Simulation summary

Formula  Space group  Case  Functional  Calculated band gap [eV]  observed
Sr₂CaMoO₆  Fm-3m  at 4.5 GPa  vdW-DF-cx  1.99  Sr2CaMoO6 (P21/c) at ambient pressure: optical gap 2.7 eV (at room temperature, from the onset of optical absorption)
NbWMo₅  Fmm2  +1.6% uniaxial strain along [001], other dimensions held  DFT (PBEsol)  0.00  -
Y2Ru3Ni  R-3m  +3% biaxial strain in the (11-20) plane, other dimensions held  RPBE  0.00  -
alpha-MgCl2  R-3m  -  GW (G0W0@PBE)  8.14  band gap 9.2 eV